First-principles data

formula	symmetry	case	lab value	functional	remark	highest zone-center phonon [cm⁻¹]
β-F2Pb	-	-	highest zone-centre phonon = 257 cm⁻¹ (300 K, Raman scattering)	GGA-PBEsol	without LO-TO splitting	251
GaIn2As2Sb	I-4m2	-	-	PET-OMat-S (machine-learned potential)	without LO-TO splitting	218
wurtzite magnesium sulfide	No. 186	-	MgS (Fm-3m): highest zone-centre phonon = 240 cm⁻¹ (infrared spectroscopy)	PET-OMAD-S (machine-learned potential)	without LO-TO splitting	335
A15 Ta3Si	-	-	-	GGA-PBEsol	without LO-TO splitting	264
cubic gallium phosphide	-	-	highest zone-centre phonon = 367.3 cm⁻¹ (zinc blende, 300 K, Raman scattering)	GGA-PBEsol	without LO-TO splitting	357
niccolite (nickel arsenide)	-	at p = 10 GPa	-	PET-MAD-S 1.6 (machine-learned potential)	without LO-TO splitting	338
cubic barium fluoride	-	-	highest zone-centre phonon = 240.9 cm⁻¹ (fluorite, single crystal, 300 K, Raman spectroscopy)	DFT-LDA	without LO-TO splitting	258
double perovskite Ba2InSbO6	-	-	-	GGA-PBEsol	without LO-TO splitting	748
CdZn2O3	I-4m2	-	-	PET-OMAD-S (machine-learned potential)	without LO-TO splitting	504
W-Ta compound W7Ta	No. 115	-	-	GFN1-xTB (tight binding)	without LO-TO splitting	400
KO3Br	R3m	-	-	PET-OMAD-S (machine-learned potential)	without LO-TO splitting	765
L11 PtCu	No. 166	-	-	r2SCAN meta-GGA	without LO-TO splitting	238
CdZn2SSe2	No. 119	lattice parameters set to MgZn2SSe2 values	-	GGA-PBEsol	without LO-TO splitting	293
hafnium zirconium vanadium nitride (HfZrV2N4)	No. 65	-	-	PET-OMat-S (machine-learned potential)	not the ground state; without LO-TO splitting	657
Nb-Pt compound NbPt	No. 194	-	-	GGA-PBEsol	without LO-TO splitting	218
Al4P3As	No. 115	-	-	PET-OMAD-S (machine-learned potential)	without LO-TO splitting	453
scandium indium aluminum nitride (Sc2InAlN4)	No. 65	-	-	GGA-PBEsol	without LO-TO splitting	656
MgSiO3	R-3c	-	MgSiO3 (R-3): highest zone-centre phonon = 802 cm⁻¹ (powder, 293 K, Raman spectroscopy)	PET-MAD-S 1.6 (machine-learned potential)	without LO-TO splitting	1078
hafnium titanium nitride (HfTiN2)	No. 129	-	-	PET-MAD-S 1.6 (machine-learned potential)	without LO-TO splitting	599
lithium copper antimonide (Li2CuSb)	No. 194	-	-	GGA-PBEsol	without LO-TO splitting	393
LiZnPS4	I-4	-	-	GGA-PBEsol	without LO-TO splitting	543
WTaCSi	No. 25	-	-	GGA-PBEsol	without LO-TO splitting	669
sodium mercury iodide (Na2HgI4)	No. 111	-	-	PET-OMat-S+D3(BJ) (machine-learned potential)	doubtful: it relaxed to a cell whose proportions differ from the given one's by over 8%; without LO-TO splitting	174
AlBNP	R3m	-	-	GGA-PBEsol	without LO-TO splitting	859
tin zirconium selenide (SnZrSe4)	No. 82	-	-	GGA-PBEsol	without LO-TO splitting	266
SrAs2O6	P-31m	-	-	PET-OMat-S (machine-learned potential)	without LO-TO splitting	708
palladium gold gallium antimonide (PdAuGaSb)	No. 156	-	-	PET-OMAD-S (machine-learned potential)	without LO-TO splitting	199
AlB2-type magnesium diboride	-	at p = 5 GPa	-	r2SCAN meta-GGA	without LO-TO splitting	723
Mg-Pd-Bi compound MgPdBi	No. 216	-	-	PET-OMAD-S (machine-learned potential)	without LO-TO splitting	203
delafossite copper gallium oxide	No. 166	at p = 5 GPa	CuGaO2 (rhombohedral delafossite, R-3m) at ambient pressure: highest zone-centre phonon = 729 cm⁻¹ (Raman spectroscopy)	GGA-PBEsol	without LO-TO splitting	730
magnesium germanium nitride	No. 166	-	-	GGA-PBEsol	without LO-TO splitting	670
Ti-Cd compound Ti2Cd	No. 139	-	-	GGA-PBEsol	without LO-TO splitting	274